Calculated properties

Crystal & Symmetry & Case & Method & Volume per atom [Å³ per atom] & measured \\
\hline
tetragonal Ni1 W1 & P4/mmm & biaxially strained by -0.8% in the (001) plane & DFT-LDA & 13 & - \\
tetragonal Bi1 Mn2 O6 Sr1 & I4mm & ferromagnetic configuration & DFT-LDA & 11 & - \\
A7 Sb & - & - & PET-OMAD-S (machine-learned potential) & 30 & volume 30.21 Å³/atom (299 K, diffraction) \\
orthorhombic Cd3 Se2 Te2 Zn1 & Amm2 & under uniaxial strain of -3.6% in the [001] direction & r²SCAN & 30 & - \\
cubic perovskite PbSnO3 & Pm-3m & - & GGA-PBE & 14 & PbSnO3 (Fd-3m): volume 15.39 Å³/atom (diffraction) \\
antiperovskite ZnCNi3 & - & - & MACE-MPA-0 (machine-learned potential) & 11 & - \\
tetragonal Ag1 Cu1 Ti2 & P4mm & - & GGA-PBEsol & 15 & - \\
orthorhombic Ge1 Ni1 Ru1 Si1 & Pmn21 & - & SevenNet-0 (machine-learned potential) & 14 & - \\
tetragonal O6 Sn1 Sr1 Ti2 & P4/mmm & - & PET-OMat-S (machine-learned potential) & 12 & - \\
tetragonal Al4 In4 Pr1 V4 & I4/mmm & - & GGA-PBE & 19 & - \\
orthorhombic Nb2 P3 Ta1 & Immm & - & MACE-MPA-0 (machine-learned potential) & 15 & - \\
rhombohedral B2 C1 S1 & R3m & at 4.5 GPa & GGA-PBEsol & 9 & - \\